Computed values

At the PET-MAD-S 1.6 (machine-learned potential) level, tetragonal K2SbNbO6 (space group P4/mmm) (P = 10 GPa) shows an atomic volume of 12 Å³/atom.

According to MACE-MPA-0 (machine-learned potential), orthorhombic AuIn4 (space group Ccce) ((001) plane strained biaxially by +0.75%) has an atomic volume of 26 Å³/atom.

At the GGA-PBEsol level, In3GaSb4 (space group R3m) shows an atomic volume of 33 Å³/atom.

At the r²SCAN level, Ge7SeTe6 (space group R3) (-1.2% biaxial strain in the (0001) plane) shows an atomic volume of 27 Å³/atom.

At the GGA-PBE level, orthorhombic TiVGe4 (space group F222) (+0.8% axial strain in the [100] direction) shows an atomic volume of 16 Å³/atom.

At the GGA-PBEsol level, Ag2S (space group Cmcm) (-2.4% biaxial strain in the (001) plane) shows an atomic volume of 19 Å³/atom. In the lab, unstrained Ag2S (P21/c) shows a volume of 17.97 Å³/atom (diffraction).

At the r²SCAN level, CsS2 (space group I4/mmm) shows an atomic volume of 36 Å³/atom.

At the PET-MAD-S 1.6 (machine-learned potential) level, orthorhombic TiMo (space group Cmmm) shows an atomic volume of 16 Å³/atom.

At the PET-OMAD-S (machine-learned potential) level, trigonal Ru2PtNi (space group P3m1) shows an atomic volume of 13 Å³/atom.

According to GGA-PBEsol, RhCu5Al2 (space group R-3m) has an atomic volume of 12 Å³/atom.

At the GGA-PBEsol level, rhombohedral Mg3Ag4In (space group R-3m) ((0001) plane strained biaxially by -0.5%) shows an atomic volume of 18 Å³/atom.

At the MACE-MPA-0 (machine-learned potential) level, t-ZrO2 shows an atomic volume of 12 Å³/atom. Measurements on it find a volume of 11.16 Å³/atom (diffraction).

According to GGA-PBEsol, tetragonal CdZnS2 (space group P-4m2) has an atomic volume of 22 Å³/atom.

According to GGA-PBEsol, monoclinic SnSi3Ge4 (space group Cm) ((100) plane strained biaxially by +1.5%) has an atomic volume of 24 Å³/atom.

At the PET-OMat-S (machine-learned potential) level, tetragonal Hf3TiO8 (space group P-4m2) (P = 4 GPa) shows an atomic volume of 11 Å³/atom.

At the GGA-PBEsol level, orthorhombic InAl3Sb4 (space group Amm2) shows an atomic volume of 31 Å³/atom.

At the DFT-LDA level, cubic Ba2SbTaO6 (space group Fm-3m) (P = 5 GPa) shows an atomic volume of 14 Å³/atom.

At the PBE+D3(BJ) level, ZrPtS4 (space group P2/m) shows an atomic volume of 20 Å³/atom.

According to PET-OMat-S (machine-learned potential), orthorhombic MgFeF4 (space group Cmmm) has an atomic volume of 12 Å³/atom.

At the PET-MAD-S 1.6 (machine-learned potential) level, paraelectric LiNbO3 (space group R-3c) (+1% uniaxial strain along [1-100]) shows an atomic volume of 11 Å³/atom. Measurements on unstrained LiNbO3 (R-3c) find a volume of 10.29 Å³/atom (diffraction).

According to GGA-PBEsol, rhombohedral CdZnAsCl (space group R3m) (P = 1 GPa) has an atomic volume of 25 Å³/atom.

According to MACE-MPA-0 (machine-learned potential), tetragonal VMoO5 (space group I4mm) has an atomic volume of 17 Å³/atom. In experiments on VMoO5 (P4/n), the volume is 13.30 Å³/atom (diffraction).

At the DFT-LDA level, trigonal Ge2SbAlTe5 (space group P3m1) (P = 6 GPa) shows an atomic volume of 24 Å³/atom.

At the rev-vdW-DF2 level, orthorhombic KLaRu2O6 (space group Amm2) shows an atomic volume of 12 Å³/atom.

According to GGA-PBE, hexagonal Ti6AlSiC4 (space group P-6m2) (+1% axial strain in the [1-100] direction) has an atomic volume of 12 Å³/atom.

At the GGA-PBEsol level, orthorhombic TaNb4N5 (space group Amm2) ((001) plane strained biaxially by +0.75%) shows an atomic volume of 11 Å³/atom.

At the GGA-PBEsol level, wurtzite CuCl (space group P63mc) ((0001) plane strained biaxially by +1.5%) shows an atomic volume of 19 Å³/atom. In experiments on unstrained CuCl (P63mc), the volume is 21.25 Å³/atom (diffraction).

At the PET-OMat-S (machine-learned potential) level, cubic ZnF2 (space group Fm-3m) shows an atomic volume of 11 Å³/atom. In experiments on ZnF2 (P42/mnm), the volume is 11.55 Å³/atom (diffraction).

According to PET-MAD-S 1.6 (machine-learned potential), rhombohedral BiScO3 (space group R3c) ((0001) plane strained biaxially by -1.5%) has an atomic volume of 13 Å³/atom. When unstrained BiScO3 (C2) is measured, the volume is 13.73 Å³/atom (diffraction).

At the GGA-PBEsol level, monoclinic Al5InGa2N2As6 (space group Pm) shows an atomic volume of 20 Å³/atom.

At the CHGNet 0.3.0 (machine-learned potential) level, Li3Ag3Sn2 (space group R3m) shows an atomic volume of 18 Å³/atom.

According to SevenNet-0 (machine-learned potential), tetragonal WO3 (space group P4/nmm) ((001) plane strained biaxially by -3%) has an atomic volume of 14 Å³/atom. Experimentally, unstrained WO3 (P4/nmm) has a volume of 13.83 Å³/atom (diffraction).